DFT results

## B2 MgAg in Pm-3m, +1.5% biaxial strain in the (111) plane
EAM (force field) results
remark: without LO-TO splitting
maximum zone-center phonon frequency (no LO-TO splitting): 243 cm-1

## MgZnO2 in P3m1, +2.4% biaxial strain in the (0001) plane, other dimensions held
rigid-ion Morse (force field) results
remark: without LO-TO splitting
maximum zone-center phonon frequency (no LO-TO splitting): 600 cm-1

## SbI3Cl8 in P-1, +1% uniaxial strain along [100], other dimensions held
PBE+D3(BJ) results
remark: without LO-TO splitting
maximum zone-center phonon frequency (no LO-TO splitting): 341 cm-1

## tetragonal bismuthyl chloride in P4/nmm
PBE+D3(BJ) results
remark: without LO-TO splitting
maximum zone-center phonon frequency (no LO-TO splitting): 467 cm-1

## Mo2Ir2NiSi4 in P3m1
MACE-MPA-0 (machine-learned potential) results
remark: without LO-TO splitting
maximum zone-center phonon frequency (no LO-TO splitting): 331 cm-1

## ZnSe in F-43m, on the lattice of ZnS
DFT (PBE) results
remark: without LO-TO splitting
maximum zone-center phonon frequency (no LO-TO splitting): 254 cm-1
lab value: unstrained ZnSe (zinc blende, F-43m): highest zone-centre phonon = 205 cm⁻¹ (powder, 300 K, Raman scattering)

## titanium arsenide in Fm-3m
PET-MAD-S 1.6 (machine-learned potential) results
remark: without LO-TO splitting
maximum zone-center phonon frequency (no LO-TO splitting): 267 cm-1

## titanium orthosilicate in F-43m
MACE-MPA-0+D3(BJ) (machine-learned potential) results
remark: without LO-TO splitting
maximum zone-center phonon frequency (no LO-TO splitting): 1019 cm-1

## Ag2ZrWO6 in R-3
PET-MAD-S 1.6 (machine-learned potential) results
remark: without LO-TO splitting
maximum zone-center phonon frequency (no LO-TO splitting): 869 cm-1

## NaLiHg in P-6m2
SevenNet-0 (machine-learned potential) results
remark: without LO-TO splitting
maximum zone-center phonon frequency (no LO-TO splitting): 258 cm-1

## Ga3AlN4 in P-43m, +1.6% biaxial strain in the (001) plane
RPBE results
remark: without LO-TO splitting
maximum zone-center phonon frequency (no LO-TO splitting): 660 cm-1

## Li2TaAsO6 in R-3
MACE-MPA-0+D3(BJ) (machine-learned potential) results
remark: without LO-TO splitting
maximum zone-center phonon frequency (no LO-TO splitting): 846 cm-1